Simulation summary

Within r2SCAN+D3(BJ)-ATM, Sn$_{Ru}$ in BiRuF$_6$ [R$\bar{3}$] (1 in 4) is found to have a computed largest spacing between adjacent energy levels near the Fermi level of 0.349 eV and a computed occupied-unoccupied gap of 0.000 eV.
Within AM05, Ag2CuSbSe4 [I-42m] is found to have an average DOS within approximately ±0.4 eV of the Fermi level of 0.354 states/eV per atom.
a (10$\bar{1}$0)-oriented Zn$_6$Se$_5$Te surface [P31m] (12.1 Å film) was studied in PET-OMAD-S (machine-learned potential), where its surface energy per unit area equals 0.34 J/m².
Hf$_{Sc}$ (site 1 of 2) in Sc$_2$TiO$_5$ [Cmc2$_1$] (1 in 12) was studied in PBEsol (remark: doubtful), where its net μ$_{spin}$ per cell equals 0.342 μB and its largest local magnetic moment (spin contribution) equals 0.229 μB.
a (010)-oriented Fe$_4$Co surface [Fmmm] (7.9 Å film) was studied in PBEsol, where its average DOS within approximately ±0.2 eV of the Fermi level equals 1.073 states/eV per atom, its spin polarization P close to the Fermi level equals -14.17 % and its largest local magnetic moment (spin contribution) equals 2.708 μB.
Within r²SCAN, Te$_{S}$ (site 3 of 3) in Ba$_3$Ti$_2$S$_7$ [I4/mmm] (1 in 14) (remark: doubtful) is found to have a lattice constant c of 25.43 Å.
Within r²SCAN, orthorhombic PtSi is found to have a mean atomic volume of 15.1 A^3/atom. Experimentally, it has a volume of 14.95 Å³/atom (diffraction).
Within PET-OMAD-S (machine-learned potential), a (100)-oriented LiSrBi surface [P4/nmm] (12.0 Å film) is found to have a surface energy per unit area of 0.70 J/m².
Within HSE06, the (100) surface of triclinic CuWO4 [P-1] (4.6 Å film) (remark: not the ground state) is found to have a conduction band minimum below the vacuum level of 4.25 eV.
Within HSE06, Ti$_6$V$_2$CN$_3$ [Cm] is found to have an average DOS within approximately ±0.4 eV of the Fermi level of 0.444 states/eV per atom.
a (110)-oriented LaGa$_4$Al surface [Cmcm] (8.6 Å film) was studied in HSE06, where its computed energy gap equals 0.00 eV.
Within LDA, a (100)-oriented Na$_2$PdH$_4$ surface [I4/mmm] (13.1 Å film) (remark: doubtful: it includes the strain energy of another functional's geometry) is found to have a surface energy per unit area of 0.39 J/m².
Ge$_{As}$ in rock-salt InAs [Fm$\bar{3}$m] (1 in 16) was studied in r²SCAN, where its substitutional energy equals 0.83 eV.
Within r²SCAN, a (100)-oriented LuCo$_2$Ge$_2$ surface [I4/mmm] (5.8 Å film) is found to have a surface energy per unit area of 2.07 J/m².
MgLaPd2Ge2 [P-3m1] was studied in PBEsol+DMFT, where its largest lasting magnetic moment of any d shell in the paramagnetic regime equals 0.019 μB, its maximum instantaneous local moment of a d shell equals 0.697 μB and its quasiparticle mass enhancement equals 1.008.
Within PBEsol, Fe4Sb4SeS3 [P1] is found to have an enthalpy of formation of -0.47 eV per atom.